Simulation summary

Formula, Space group, Functional, Result, lab value
PrLuSe3, Cmcm, r2SCAN, a-axis length 4.036 angstrom; cell length b 13.111 angstrom; c 9.964 angstrom, "a = 4.005, b = 12.996, c = 9.865 Å (single crystal, 193 K, single-crystal X-ray diffraction, on the paper's own axes)"
TiB, Pnma, r²SCAN+D4, a-axis length 6.082 angstrom; cell length b 3.041 angstrom; c 4.541 angstrom, "a = 6.14, c = 4.57 Å (polycrystal, Debye-Scherrer X-ray powder diffraction, on the paper's own axes)"
FeB-type HfSi, Pnma, HSE06+D3, a-axis length 6.779 angstrom; cell length b 3.724 angstrom; c 5.165 angstrom, "a = 6.889, b = 3.772, c = 5.223 Å (diffraction, on the paper's own axes)"
scheelite-type europium(II) tungstate, -, HSEsol, a-axis length 5.376 angstrom; c 11.736 angstrom, "a = 5.411, c = 11.936 Å (scheelite type)"
spinel iron(II) orthogermanate, -, optB86b-vdW, a-axis length 8.392 angstrom, "a = 8.411 Å (spinel, normal spinel)"
α-Na2B4O7, P-1, HSE06, a-axis length 6.554 angstrom; cell length b 8.697 angstrom; c 10.533 angstrom; lattice angle α 93.18 deg; angle between the a and c axes 94.45 deg; interaxial angle gamma 90.75 deg, -
Zn2In2S5, R3m, PBE, a-axis length 3.919 angstrom; c 46.352 angstrom, "a = 3.85, c = 46.27 Å (IIIa, 300 K)"
α-BaZn2As2, Pnma, r²SCAN+D4, a-axis length 9.980 angstrom; cell length b 4.231 angstrom; c 10.839 angstrom, "a = 10.01, b = 4.246, c = 10.91 Å (diffraction, on the paper's own axes)"
hexagonal MnPtGa, P6₃/mmc, r2SCAN, a-axis length 4.328 angstrom; c 5.588 angstrom, "a = 4.328, c = 5.576 Å (diffraction)"
dysprosium gallium garnet (DyGG), -, PBE0, a-axis length 12.271 angstrom, "a = 12.307 Å (garnet, 298 K)"
theta-CuAl2, I4/mcm, LAK, a-axis length 6.053 angstrom; c 4.795 angstrom, "a = 6.064, c = 4.874 Å (C16, Kossel technique)"
inverse spinel cobalt gallate, Imma, r²SCAN+U, a-axis length 5.794 angstrom; cell length b 5.935 angstrom; c 8.356 angstrom, -